HSE06 hybrid DFT run on Cu4Cd2SiGeS8 [Amm2] finished: theoretical band gap = 1.96 eV
HSE06 hybrid DFT run on In5GaP3Sb3 [P3m1], +1.2% uniaxial strain along [0001] finished: theoretical band gap = 0.00 eV
DFT (PBEsol) run on tetragonal Co8Ni [I4/mmm, No. 139] finished: bulk modulus = 244 GPa
DFT (PBEsol) run on rhombohedral AlGa3O6 [R3, No. 146], +3% (0001) biaxial strain, out-of-plane dimension fixed finished: hole mass (harmonic mean over directions) = 1.613 m_e, energy relative to the unstrained cell = 27.48 meV/atom, mean in-plane stress, positive in tension = 15.04 GPa
HISS run on tetragonal TaCo4Al5 [P4/mmm, No. 123], (001) in-plane biaxial strain of +1% finished: theoretical band gap = 0.00 eV
Stillinger-Weber (force field) run on trigonal Hg3Zn3SSe5 [P3m1, No. 156], (0001) in-plane biaxial strain of +2.4% finished: energy relative to the unstrained cell = 10.10 meV/atom, mean in-plane stress, positive in tension = 2.676 GPa
r2SCAN+SOC run on trigonal RbHgTlCl6 [P312, No. 149], constrained to the CsHgTlCl6 lattice finished: mean electron mass = 0.93 m_e
r2SCAN meta-GGA run on monoclinic Ca2CoWO6 [P2_1/c, No. 14], AFM stacking of FM (001) layers finished: theoretical smallest direct gap = 1.147 eV
r2SCAN+D3(BJ) run on triclinic C6H8O4 [P1, No. 1], at a pressure of 2 GPa (remark: doubtful) finished: hole mass (harmonic mean over directions) = 3.725 m_e
HSE06 hybrid DFT run on orthorhombic SnGeCSi5 [P222, No. 16], uniaxially strained by -3% along [001] finished: theoretical band gap = 0.00 eV
MS-B86bl run on tetragonal HgVC4N4S4 [I-4, No. 82] finished: net moment = 0.08 μB/atom
revTPSS run on monoclinic Cu2CaSiS3Se [Cm, No. 8] finished: theoretical smallest direct gap = 1.806 eV
MACE-MPA-0 (machine-learned potential) run on monoclinic ZrCo3Ge4 [Pm, No. 6] finished: lowest optical phonon at the zone centre (negative if imaginary) = 85.17 cm⁻¹
r2SCAN meta-GGA run on monoclinic GdCoC2 [Cc, No. 9] finished: density of states within about 0.2 eV of the Fermi level = 0.256 states/eV per atom, spin polarisation near the Fermi level = 33.70 %, shear modulus (Hill average) = 91.46 GPa, Young's modulus (Hill average) = 234.3 GPa, largest spin moment on one atom = 6.968 μB, Poisson's ratio (Hill average) = 0.281
r2SCAN meta-GGA run on rhombohedral YSc2In2N5 [R3m, No. 160], uniaxially strained by +1% along [0001] finished: mean transverse strain = -0.190 %
DFT (PBEsol) run on monoclinic Pt16ZrBi [C2/m, No. 12] finished: energy of formation = -0.25 eV/atom
HSE06+D3(BJ) run on triclinic C12H12N2Te2 [P-1, No. 2], at a pressure of 1 GPa (remark: doubtful: the cell isn't fully relaxed) finished: mean electron mass = 0.98 m_e
DFT (PBEsol) run on tetragonal ScHfBi [P4/nmm, No. 129] finished: bulk modulus = 85 GPa
HSE06 hybrid DFT run on monoclinic Ni3Sn4 [C2/m, No. 12], +1.5% shear deformation between [001] and [010] finished: theoretical band gap = 0.00 eV; vs lab value: unstrained Ni3Sn4 (C2/m): band gap 0 eV (metallic, no gap)
PET-OMat-S (machine-learned potential) run on rhombohedral Nb3Ru2Mo2 [R-3m, No. 166] finished: volume = 16.2 Å³/atom
HSE06 hybrid DFT run on InGa2Se4 [P-42m], +1.2% biaxial strain in the (100) plane finished: density of states within about 0.2 eV of the Fermi level = 0.271 states/eV per atom
GFN1-xTB (tight binding) run on 1T-NbSe2 [P-3m1, No. 164] finished: volume = 17.3 Å³/atom; vs lab value: NbSe2 (P-6m2): volume 22.24 Å³/atom (diffraction)
HSE06 hybrid DFT run on tetragonal VRh2 [I4/mmm, No. 139] finished: lowest optical phonon at the zone centre (negative if imaginary) = 109.2 cm⁻¹
MS0 run on rhombohedral Mg2ScBiO6 [R3, No. 146] finished: energy of formation = -2.45 eV/atom